Crystal  Method  Average volume per atom [Å3/atom]  measured
rhombohedral BaTiO$_3$  PET-OMat-S+D3(BJ) (machine-learned potential)  13.1  volume = 12.83 Å³/atom (diffraction)